Calculated properties

- monoclinic Cd3 S1 Se3 Te1 Zn2 in Cm, No. 8, uniaxial [010] strain of -1%: DFT (PBEsol) softest optical mode frequency at q = 0 (negative if unstable) 30.39 cm⁻¹
- hexagonal Ag1 Te1 Tl1 in P-6m2, No. 187: DFT (PBEsol) volume per atom 28.9 Å³/atom; vs lab value: Ag1 Te1 Tl1 (Pnma): volume 27.63 Å³/atom (diffraction)
- CsAuTe3 in C2/c: DFT (PBEsol) (remark: doubtful: the gap is so narrow that the bands may be inverted) me* 0.14 m_0
- rhombohedral Al3 As1 In4 P6 in R3m, No. 160: SCAN+rVV10 formation enthalpy -0.45 eV atom⁻¹
- monoclinic Mg1 Mn1 O2 Se2 Sr2 in Cm, No. 8: hybrid DFT (HSE06) magnetic moment 0.00 μ_B/atom
- trigonal Mg1 Se2 Te2 Zn3 in P3m1, No. 156, -1.2% biaxial strain parallel to (0001): GW (G0W0@r2SCAN) computed smallest valence-to-conduction band gap at the same k-point 2.014 eV
- cubic Mg2 Sc1 in Fd-3m, No. 227: DFT (PBEsol) volume per atom 22.9 Å³/atom
- rhombohedral Ni4 Se1 Te3 in R3m, No. 160: hybrid DFT (HSE06) computed electronic band gap 0.00 eV
- tetragonal Sb1 Ta1 Zn2 in I-4m2, No. 119: DFT (r2SCAN) phonon resistivity ρph perpendicular to c at room temperature 23.79 micro-ohm cm, phonon-limited electrical resistivity ρc at room temperature 53.80 micro-ohm cm, EPC constant λ 0.183, electron mean free path λ (300 K) 18.03 nm
- tetragonal Ag2 Cu1 S4 Sb1 in I-42m, No. 121: MS-B86bl volume per atom 22.8 Å³/atom
- tetragonal Ni1 Ru2 in I4/mmm, No. 139: PET-OMat-S (machine-learned potential) softest optical mode frequency at q = 0 (negative if unstable) 167.0 cm⁻¹
- tetragonal I4 In2 Se1 in I4/mmm, No. 139: DFT (PBEsol) computed smallest valence-to-conduction band gap at the same k-point 0.908 eV